First-principles data

When Ti$_2$CS (space group #194) is calculated with r2SCAN, the formation energy is -1.43 eV per atom.
We ran r²SCAN, Reuss's bound at 300 K on zircon dysprosium vanadate and found that its bulk modulus is 139 GPa. Measurements on it find a bulk modulus of 140 GPa (from the elastic constants).
We ran r²SCAN+D3 on Tl2Te3 (space group Cc) (remark: D3 may have made this false) and found that its lattice constant a is 12.196 Å, its lattice constant b is 6.798 Å, its lattice constant c is 10.387 Å and its cell angle β is 121.56 degrees.
When rock-salt HfN (space group Fm-3m) is calculated with optB86b-vdW, the volume is 11.6 Å³ per atom. As measured, HfN (Fm-3m) has a volume of 11.53 Å³/atom (diffraction).
When rock-salt SnTe (space group Fm-3m) is calculated with RPBE, the isotropic shear modulus is 25.8 GPa, the isotropic Young's modulus is 62.4 GPa, the isotropic Poisson's ratio is 0.211, the elastic constant C11 is 101 GPa, the elastic constant C12 is 3.4 GPa and the elastic constant C13 is 3.4 GPa. When SnTe (Fm-3m) is measured, the shear modulus is 19.7 GPa (ultrasonic pulse echo), the Young's modulus is 51.2 GPa (ultrasonic pulse echo), the Poisson's ratio is 0.3 (ultrasonic pulse echo), the C11 is 109.3 GPa (cubic, 293 K) and the C12 is 2.1 GPa (cubic, 293 K).
When ilmenite-type magnesium titanate is calculated with MS2, the formation energy is -3.09 eV per atom. Measurements on it find a formation enthalpy of -1573 kJ/mol, or -3.2601 eV/atom (geikielite, rhombohedral, 298 K).
We ran PBE+D3 on delta-dinickel silicide and found that its bulk modulus is 213 GPa. As measured, it has a bulk modulus of 147 GPa (Pbnm, third-order Birch-Murnaghan fit to 75 GPa, X-ray diffraction).
We ran BLYP on SnP2S6 (space group R3) (remark: it relaxed far from the starting structure) and found that its lattice constant a is 6.321 Å and its lattice constant c is 35.667 Å. In the lab, it shows a = 5.999, c = 19.424 Å (layered rhombohedral R3, hexagonal setting).
When tetragonal zircon bismuth vanadate (space group #141) is calculated with PBEsol, the volume is 14.2 Å³ per atom. As measured, it has a volume of 14.63 Å³/atom (diffraction).
When orthorhombic europium manganite is calculated with r²SCAN+D3, the volume is 11.2 Å³ per atom. Measurements on EuMnO3 (Pnma) find a volume of 11.67 Å³/atom (diffraction).
We ran G0W0@r²SCAN, plus r²SCAN's shift by spin-orbit coupling on thallium vanadium sulfide (Tl$_3$VS$_4$) (space group #217) (r2SCAN+rVV10 optimized structure) and found that its calculated least direct gap is 2.88 eV. When Tl3VS4 (I-43m) is measured, the band gap is 1.76 eV (cubic, photoconductivity).
We ran optB86b-vdW, Reuss's bound, as under hydrostatic pressure on stibnite (antimony trisulfide) and found that its bulk modulus is 28 GPa. Experimentally, it has a bulk modulus of 26.9 GPa (pressure-volume equation of state).
We ran PBEsol on perovskite barium stannate and found that its electronic permittivity is 4.96. In the lab, it shows an electronic permittivity of 3.3 (single crystal, 298 K, flux-grown).
We ran r²SCAN0 on KV$_2$O$_4$(IO$_3$)$_3$ (space group #46) (single point on the r2SCAN geometry) and found that its calculated band gap is 3.71 eV.
When beta-lead fluoride is calculated with BLYP, the bulk modulus is 62 GPa. In the lab, PbF2 (Fm-3m) shows a bulk modulus of 63 GPa (at 296 K, from adiabatic elastic data).
When alpha-cobalt orthosilicate is calculated with PBEsol, the isotropic shear modulus is 54.2 GPa, the isotropic Young's modulus is 145 GPa, the isotropic Poisson's ratio is 0.337, the elastic constant C11 is 178 GPa, the elastic constant C12 is 97.9 GPa and the elastic constant C13 is 132 GPa. In the lab, it shows a shear modulus of 62 GPa (olivine, single crystal, 298 K, Hill average of single-crystal constants, resonance) and a Poisson's ratio of 0.316 (olivine, single crystal, 298 K, Hill average of single-crystal constants, resonance).